Simulation summary

ZnTe (F-43m), +0.8% uniaxial strain along [001] | DFT-PBE (remark: without LO-TO splitting) | highest-frequency Γ mode without LO–TO splitting 169 1/cm; vs experiment: unstrained ZnTe (zinc blende, F-43m): highest zone-centre phonon = 177 cm⁻¹ (single crystal, 300 K, off-resonance Raman)
NaCl-type HfC, uniaxially strained by +1.5% along [001] | AM05 (remark: doubtful: the differences between the cells may be largely numerical noise or rounding; without LO-TO splitting) | highest-frequency Γ mode without LO–TO splitting 471 1/cm
ordered Sn₀.₂₅Ge₀.₇₅Se₀.₂₅Te₀.₇₅ (No. 8) | SevenNet-0 (machine-learned potential) (remark: without LO-TO splitting) | highest-frequency Γ mode without LO–TO splitting 171 1/cm
TaHfPt2Te8 (P2/m) | PET-MAD-S 1.6 (machine-learned potential) (remark: doubtful: it relaxed to a cell whose proportions differ from the given one's by over 8%; without LO-TO splitting) | highest-frequency Γ mode without LO–TO splitting 170 1/cm